HSE06 hybrid DFT predicts that Mn<sub>3</sub>Se<sub>2</sub>S<sub>4</sub> [P3m1] has a computed band gap E<sub>g</sub> of 0.00 eV.

HSE06 hybrid DFT gives LiCrS2 [P-3m1] a computed band gap E<sub>g</sub> of 2.48 eV.

HSE06 hybrid DFT gives KO2 [C2/c] a computed band gap E<sub>g</sub> of 2.53 eV.

HSE06 hybrid DFT predicts that KNa<sub>2</sub>ScI<sub>6</sub> [R3] has a computed band gap E<sub>g</sub> of 3.67 eV.

Experiment gives GaAs (phase not stated) a band gap of 1.4 eV (direct, absorption edge). GW (G0W0 from HSE06) predicts that wurtzite GaAs [P63mc] has a computed band gap E<sub>g</sub> of 1.64 eV.

r2SCAN+rVV10 predicts that SrP3 [C2/m] has a computed band gap E<sub>g</sub> of 0.52 eV.

r2SCANh predicts that PbZrO<sub>4</sub> [P2<sub>1</sub>2<sub>1</sub>2] has a computed band gap E<sub>g</sub> of 2.73 eV.

r2SCAN meta-GGA gives Ag<sub>2</sub>Ga<sub>2</sub>TeS<sub>3</sub> [C2] a computed band gap E<sub>g</sub> of 1.31 eV.

r2SCAN meta-GGA predicts that FeAu [P4/mmm] has a computed band gap E<sub>g</sub> of 0.00 eV.

HSE06 hybrid DFT predicts that Na2HgGeSe4 [I-4] has a computed band gap E<sub>g</sub> of 2.15 eV.

HSE06 hybrid DFT gives cubic spinel zinc indate a computed band gap E<sub>g</sub> of 2.95 eV.

HSE06 hybrid DFT gives Ba<sub>8</sub>P<sub>5</sub>H [I-4] a computed band gap E<sub>g</sub> of 1.91 eV.

HSE06 hybrid DFT predicts that BaPdS<sub>2</sub> [Cmcm] has a computed band gap E<sub>g</sub> of 1.31 eV.

r2SCAN0 predicts that BaZnP2O7 [P-1] has a computed band gap E<sub>g</sub> of 7.76 eV.

DD-r2SCANH gives LiNO3 [R-3c] a computed band gap E<sub>g</sub> of 7.83 eV.

HSE06 hybrid DFT predicts that Pb<sub>2</sub>GeTeSe<sub>2</sub> [P3m1] has a computed band gap E<sub>g</sub> of 0.89 eV.

r2SCAN meta-GGA gives HfZr<sub>3</sub> [P6/mmm] a computed band gap E<sub>g</sub> of 0.00 eV.

evGW0 gives yttrium orthoaluminate [Pnma] a computed band gap E<sub>g</sub> of 8.67 eV.

HSE06 hybrid DFT gives GeSiON<sub>2</sub> [Cm] a computed band gap E<sub>g</sub> of 5.26 eV.

r2SCAN+rVV10 gives ZnInAsSe [R3m] a computed band gap E<sub>g</sub> of 0.62 eV.

DD-r2SCANH gives scandium aluminate [Pm-3m] a computed band gap E<sub>g</sub> of 3.21 eV.

In experiments on HgS (P3121), the band gap is 2.1 eV (red form). GGA-PBEsol predicts that wurtzite mercuric sulfide has a computed band gap E<sub>g</sub> of 0.00 eV.

r2SCAN meta-GGA predicts that CaNi2GeAs [I4mm] has a computed band gap E<sub>g</sub> of 0.00 eV.

HSE06 hybrid DFT gives CuVAs<sub>2</sub>S<sub>6</sub> [P1] a computed band gap E<sub>g</sub> of 1.72 eV.

r2SCAN meta-GGA predicts that barium superoxide [C2/c] has a computed band gap E<sub>g</sub> of 0.00 eV.

HSE06 hybrid DFT predicts that Cu<sub>3</sub>SbTe<sub>4</sub> [I-42m] has a computed band gap E<sub>g</sub> of 0.00 eV.

HSE06 hybrid DFT gives Dion–Jacobson phase CsSr<sub>2</sub>Nb<sub>3</sub>O<sub>10</sub> a computed band gap E<sub>g</sub> of 2.96 eV.

HSE06 hybrid DFT predicts that AgZn<sub>2</sub>BO<sub>4</sub> [I-42m] has a computed band gap E<sub>g</sub> of 2.13 eV.

Experiment gives Er3GaS6 (Cmc21) a band gap of 3.08 eV (powder, optical absorption edge). HSE06 hybrid DFT predicts that Er<sub>3</sub>GaS<sub>6</sub> [Cmc2<sub>1</sub>] (remark: 4f levels left out) has a computed band gap E<sub>g</sub> of 3.10 eV.

Experimentally, SrSb2O6 (P-31m) has a band gap of 5.0 eV (powder, optical). HSE06 hybrid DFT predicts that PbSb2O6-type strontium metaantimonate has a computed band gap E<sub>g</sub> of 4.83 eV.

HSE06+D3 predicts that AlSbSe<sub>3</sub> [Cmc2<sub>1</sub>] has a computed band gap E<sub>g</sub> of 1.92 eV.

r2SCAN meta-GGA gives Ti<sub>2</sub>VIn [Fm-3m] a computed band gap E<sub>g</sub> of 0.00 eV.